Simulation summary

DFT (r2SCAN) predicts that Fe3Sc2Si (P63/mmc) has a density of 5.45 g/cm³, an energy above competing phases of -46 meV/atom, a cohesive energy of 4.89 eV/atom and a states at Fermi level of 0.20 per eV per atom. DFT (r2SCAN) predicts that the (110) surface of ThPt2Zn4 (P42/mnm) has a surface energy of 1.26 J/m². DFT-PBEsol gives a (20-21)-oriented surface of Nb2CP (P63/mmc) a surface energy of 2.26 J/m². r2SCAN+rVV10 predicts that La2SbI2 (R-3m) has a magnetic moment of 0.00 μB per atom. DFT (r2SCAN) predicts that the (001) surface of ZrTaSe4 (P2/m) has an adsorption energy of H by r2SCAN of 0.75 eV, an adsorption energy of OH by r2SCAN of 1.457 eV and an adsorption energy of H less that of OH by r2SCAN of -0.70 eV. a Pourbaix diagram (r2SCAN, with tabulated energies of ions and oxides) gives ZrBa6O8 (Fm-3m) (pH: 7) a driving force to decompose in water at pH 7 and 1.23 V of 0.93 eV per atom, a share of its atoms other than O and H that dissolve or leave as gas at pH 7 and 1.23 V of 86 % and a volume of the solids with oxygen that it turns into at pH 7 and 1.23 V, over its own of 0.1. DFT (r2SCAN) predicts that a (100)-oriented surface of Sn4Zr2Er3 (P21/c) has a work function of 4.56 eV. r2SCAN+rVV10 gives Ac5BaTe8 (I-4) a shear modulus of 24 GPa and a Young's modulus of 62 GPa.